Calculations on InAg<sub>2</sub>Y [I4/mmm] with HISS yield a calculated bandgap of 0.00 eV.
With HSE06 hybrid DFT, we obtain for CoPt2 [Immm] (on the lattice of RhPt2) a calculated bandgap of 0.00 eV.
With DD-r²SCANH, we obtain for Mg2In2O5 [R3m] (+3% uniaxial strain along [0001], other dimensions held) a calculated bandgap of 4.06 eV.
With DFT (PBEsol), we obtain for TiGeO<sub>4</sub> [I4<sub>1</sub>/a] a calculated bandgap of 2.69 eV.
With HSEsol, we obtain for Zn<sub>2</sub>RuLu [I4/mmm] a calculated bandgap of 0.00 eV.
With DFT-LDA, we obtain for Pb<sub>2</sub>Cd<sub>2</sub>SeTe<sub>3</sub> [R3m] a calculated bandgap of 0.54 eV.
Calculations on HgSc2Se2Te2 [C2] (on the lattice of HgGa2Se2Te2) with DD-r²SCANH yield a calculated bandgap of 1.89 eV.
With DFT-LDA, we obtain for AlIrHfSr [F-43m] a calculated bandgap of 0.60 eV.
With DFT (PBEsol), we obtain for KNaSn2Cl6 [R3] a calculated bandgap of 2.52 eV.
Calculations on LaSr<sub>2</sub>NaSe<sub>4</sub> [P2/m] (biaxially strained by -1.5% in the (001) plane, cell otherwise fixed) with HSE06 hybrid DFT yield a calculated bandgap of 2.21 eV.
With HSE06 hybrid DFT, we obtain for AlGa<sub>3</sub>P<sub>3</sub>As [Pmm2] a calculated bandgap of 2.07 eV.
Experimentally, SiC (6H, P63mc) has a band gap of 3.02 eV (298 K). Calculations on SiC [Imm2] with DFT-LDA yield a calculated bandgap of 0.33 eV.
In the lab, unstrained HgSe (F-43m) shows a band gap of 0.0 eV (zero-gap material). With SCAN0, we obtain for HgSe [P3<sub>2</sub>21] (uniaxial strain ∥ [1-100]: -0.75%) a calculated bandgap of 2.91 eV.
Calculations on AlFeGe [P4/nmm] with PBEsol+DMFT yield a calculated bandgap of 0.00 eV.
In experiments on SnS (orthorhombic (GeS-type, Pnma)) at ambient pressure, the band gap is 1.09 eV (single crystal, 300 K, optical absorption). Calculations on alpha-SnS [Pnma] (at 2 GPa) with v2-sregTM yield a calculated bandgap of 0.78 eV.
Calculations on IrV<sub>3</sub>GeSi<sub>3</sub> [R3] (same cell size and shape as Co<sub>3</sub>IrGeSi<sub>3</sub>) with HSE06 hybrid DFT yield a calculated bandgap of 0.00 eV.